Benchmark for NaClO4·H2O (C2/c)

Volume. Calculations give 11.87 Å³/atom with r2SCAN+rVV10 and 12.07 Å³/atom with r2SCAN. In the lab it is 12.36 Å³/atom (diffraction).

Formation energy. Calculations give -0.781 eV/atom with r2SCAN and -0.823 eV/atom with r2SCAN+rVV10. In the lab it is -678 kJ/mol for NaClO4(H2O), or -0.781 eV/atom (formation enthalpy, monoclinic, 298 K).

Density. Calculations give 2.15 g/cm³ with r2SCAN and 2.18 g/cm³ with r2SCAN+rVV10. Experiment gives 2.02 g/cm³ and 2 g/cm³.